First-principles data

crystal  space group  case  functional  remark  result  experimental value
La₄Y₂O₉  #12  under an applied pressure of 15 GPa  GGA-PBE  doubtful  hole effective mass mh* harmonically averaged over directions 1.610 m_0  -
Te  #26  -  GGA-PBEsol  doubtful  V/N 31.1 Å³ per atom  Te (P3121): volume = 33.99 Å³/atom (diffraction)
Hf₄SO₇  #1  under uniaxial strain of +2% in the [010] direction, other dimensions fixed  GGA-PBE  -  calculated Eg (direct) 3.314 eV  -
FePtNi₂  #51  -  RPBE  -  DOS within ~0.2 eV of EF 0.725 states/eV per atom; spin polarization near EF -55.45 %; maximum local spin moment 2.986 μ_B  -
Zr₃NbO₈  #38  -  SevenNet-l3i5 (machine-learned potential)  -  modulus of rigidity (Hill average) 46.68 GPa; polycrystalline Young's modulus (Hill) 128.0 GPa; Poisson's ratio from the Hill-averaged bulk and shear moduli 0.371; polycrystalline P-wave velocity 6.201 km s⁻¹; polycrystalline transverse sound velocity 2.812 km s⁻¹; θD from elastic constants 417.1 K  -
TiSi  #65  -  PET-OMAD-S (machine-learned potential)  -  min. optical phonon freq. at Γ (imag. as negative) 185.4 1/cm  -
Pb₂SnTiO₆  #225  -  GGA-PBE  -  hole effective mass mh* harmonically averaged over directions 0.538 m_0  -
Mo  Im-3m  -  GGA-PBEsol  -  Poisson's ratio from the Hill-averaged bulk and shear moduli 0.305; polycrystalline P-wave velocity 6.538 km s⁻¹; polycrystalline transverse sound velocity 3.460 km s⁻¹; θD from elastic constants 463.0 K  Poisson's ratio = 0.32, longitudinal speed of sound = 6250 m/s (298 K), transverse speed of sound = 3.487 km/s (298 K, quasi-isotropic), Debye temperature = 423 K (compiled low-temperature limit)